First-principles data

Task: estimate the r2SCAN result for Na2ThTeO6 in P42.
Answer: formation enthalpy -2.28 eV per atom

Q: What does r²SCAN+U give for Sr₂NiPoO₆ in P2₁/c?
A: The formation enthalpy is -2.00 eV per atom.

Q: What does r2SCAN give for TiCrH4 in R-3m?
A: The formation enthalpy is -0.28 eV per atom.

Task: estimate the HSE06 result for Co₂In₂Cr₇S₁₆ in R3m.
Answer: formation enthalpy -0.92 eV per atom

Task: estimate the r2SCAN result for LiInTiO₄ in Imma.
Answer: formation enthalpy -2.52 eV per atom

Q: What does r2SCAN give for YMgAl in P-62m?
A: The formation enthalpy is -0.36 eV per atom.

Q: What does r²SCAN+D4 give for CdB₂O₃F₂ in P31m?
A: The formation enthalpy is -2.51 eV per atom.

Q: What does r²SCAN+U give for KLaTi₂O₆ in P4/mmm?
A: The formation enthalpy is -3.36 eV per atom.

Q: What does r²SCAN+U give for RbHg₂TiF₆ in P312?
A: The formation enthalpy is -2.71 eV per atom.

Q: What does r2SCAN give for Pd₄Pt₃Cu₄ in C2/m?
A: The formation enthalpy is -0.10 eV per atom.

Task: estimate the r2SCAN result for ThNBr in P4/nmm (no spin).
Answer: formation enthalpy -2.24 eV per atom

Task: estimate the r2SCAN result for BaSnMo₂O₆ in R3m.
Answer: formation enthalpy -2.10 eV per atom

Task: estimate the r²SCAN+D3 result for C4H10O3Se3 in P1.
Answer: formation enthalpy -0.27 eV per atom

Q: What does r2SCAN give for Sr2CoO4 in P21/m?
A: The formation enthalpy is -2.26 eV per atom.

Task: estimate the r2SCAN result for Ra₃Er₄O₉ in R3.
Answer: formation enthalpy -3.48 eV per atom

Task: estimate the r2SCAN result for LiCaC₂N in C2/m.
Answer: formation enthalpy -0.43 eV per atom

Task: estimate the rev-vdW-DF2 result for Ti₂CdH₂ in I4/mmm.
Answer: formation enthalpy -0.29 eV per atom

Task: estimate the PBE result for A15 Nb₃Pb in Pm3̄n.
Answer: formation enthalpy 0.12 eV per atom
Measurements on it find a formation enthalpy of -41.6 kJ/mol (high-temperature direct synthesis calorimetry).

Task: estimate the r²SCAN+rVV10 result for Bi₈B₂₇O₃₆F₉ in P1.
Answer: formation enthalpy -2.34 eV per atom

Task: estimate the r2SCAN result for MoFeB₂ in Pnma.
Answer: formation enthalpy -0.32 eV per atom

Q: What does r2SCAN give for Ti₂H₅ in P4/mmm?
A: The formation enthalpy is -0.37 eV per atom.

Q: What does r2SCAN give for NaSrAs in F-43m?
A: The formation enthalpy is -1.04 eV per atom.

Task: estimate the r2SCAN result for K₃TiAs₂ in Ibam.
Answer: formation enthalpy -0.72 eV per atom

Q: What does r2SCAN give for CdB6O10 in C2?
A: The formation enthalpy is -2.39 eV per atom.